DFT results

crystal	space group	system	method	remark	volume [Å³ per atom]	lab value
Sr2NiO2Cl2	I4/mmm, no. 139	(101)-layered antiferromagnetic order	GGA-PBEsol	-	17	-
In3Ga3P5As	P3m1, no. 156	uniaxial [1-100] strain of +1%	GGA-PBEsol	-	23	-
La2SmAg	I4/mmm, no. 139	-	MACE-MPA-0 (machine-learned potential)	not the ground state	31	-
Si3NbC2N2	R3m	-	r²SCAN	-	9	-
nickel nitride	P6322, no. 182	uniaxial [1-100] strain of +0.5%	HSE	-	10	-
TiMo2S2Se4	P3m1, no. 156	-	GFN1-xTB (tight binding)	doubtful: it relaxed to a cell whose proportions differ from the given one's by over 8%	19	-
Y4Hf2As5P	Cm, no. 8	uniaxial [010] strain of -1.2%	GGA-PBEsol	-	22	-
Cu4AlGaO7	P63/mmc, no. 194	-	r²SCAN	-	11	-
V2MoAl	P42/mmc, no. 131	-	GGA-PBEsol	-	14	-
Fe5Co3B8	Cm, no. 8	-	PET-OMat-S (machine-learned potential)	-	8	-
Sr2Zn3Al5	P-4m2, no. 115	biaxial ε∥ = +3%, (110) plane	PET-OMAD-S (machine-learned potential)	-	21	-
VCo3	P63/mmc, no. 194	biaxial ε∥ = +1.5%, (0001) plane	GGA-PBEsol	-	11	unstrained VCo3 (P6/mmm): volume = 11.21 Å³/atom (diffraction)